Task: estimate the r2SCAN meta-GGA result for α-NaMnO2 [C2/m] (remark: not the ground state).
Answer: magnetic moment 1.0 μB/atom

Q: What does GGA-PBEsol give for La2CdMoO6 [R-3] (-3% biaxial strain in the (0001) plane, other dimensions held)?
A: The magnetic moment is 0.2 μB/atom.

Q: What does rVV10 give for tetragonal La2TiFeO6 [P4/mmm, No. 123] (at 5 gigapascals) (remark: doubtful)?
A: The magnetic moment is 0.0 μB/atom.

Q: What does GGA-PBE give for tetragonal Fe4Co3Ni [P4/mmm, No. 123] (+3.38% [100]/[001] shear strain)?
A: The magnetic moment is 2.1 μB/atom.

Q: What does PBE+U give for Na14MnCoO9 [P3]?
A: The magnetic moment is 0.3 μB/atom.

Q: What does SCAN give for Sr2MoMnO6 [P4/mmm] (remark: doubtful)?
A: The magnetic moment is 0.2 μB/atom.

Task: estimate the GGA-PBEsol result for Ru3Co3Ni [R3m] (+3% uniaxial strain along [0001]) (remark: doubtful).
Answer: magnetic moment 0.7 μB/atom

Task: estimate the PW91+U result for tetragonal CdFeO2 [P4/mmm, No. 123] (at 4.5 gigapascals).
Answer: magnetic moment 1.0 μB/atom

Q: What does GGA-PBEsol give for orthorhombic CuAsF4 [Cmmm, No. 65] (at 8 gigapascals)?
A: The magnetic moment is 0.0 μB/atom.

Task: estimate the GGA-PBEsol result for hexagonal MnRuAs [P-62m, No. 189] (-1.5% (0001) biaxial strain).
Answer: magnetic moment 1.3 μB/atom
Experimentally, unstrained MnRuAs (P-62m) has a saturation moment per atom of 1.32 μB (powder, saturation magnetization).

Q: What does DFT-LDA give for cubic Fe7W [Im-3m, No. 229] (+0.75% [110]/[001] shear strain)?
A: The magnetic moment is 1.7 μB/atom.

Task: estimate the DFT-LDA result for hexagonal CoCu [P6_3/mmc, No. 194] (+1.5% (0001) biaxial strain).
Answer: magnetic moment 0.8 μB/atom

Task: estimate the SCAN result for tetragonal Ce2SbO2 [I4/mmm, No. 139].
Answer: magnetic moment 0.2 μB/atom

Q: What does r2SCAN meta-GGA give for orthorhombic Hg2CoF6 [Pnnm, No. 58]?
A: The magnetic moment is 0.3 μB/atom.

Task: estimate the GGA-PBEsol result for rhombohedral BaNi2P2O8 [R-3, No. 148] (+1% (10-10) biaxial strain).
Answer: magnetic moment 0.0 μB/atom

Q: What does PBE+U give for orthorhombic CuNiVO4 [Cmcm, No. 63]?
A: The magnetic moment is 0.0 μB/atom.

Q: What does GGA-PBEsol give for monoclinic MnGe3SSe3 [Pm, No. 6]?
A: The magnetic moment is 0.6 μB/atom.

Q: What does PBE+U give for cubic Cs2TlFeF6 [Fm-3m, No. 225]?
A: The magnetic moment is 0.0 μB/atom.

Task: estimate the GGA-PBE result for orthorhombic Ni2GeAs [Pmmn, No. 59].
Answer: magnetic moment 0.0 μB/atom

Q: What does GGA-PBE give for EuSnN2 [P3m1]?
A: The magnetic moment is 1.7 μB/atom.

Task: estimate the GGA-PBEsol result for orthorhombic MnFeCoNi9 [Amm2, No. 38].
Answer: magnetic moment 1.1 μB/atom

Q: What does GGA-PBEsol give for InFeO3 [Pm-3m] (on the lattice of LaFeO3)?
A: The magnetic moment is 0.6 μB/atom.

Q: What does r2SCAN meta-GGA give for rhombohedral Ca3CrMnO6 [R-3c, No. 167]?
A: The magnetic moment is 0.6 μB/atom.

Q: What does GGA-PBEsol give for tetragonal FeZn3Ni3Ge [P4mm, No. 99] (in the FeCo3Ni3Ge lattice)?
A: The magnetic moment is 0.3 μB/atom.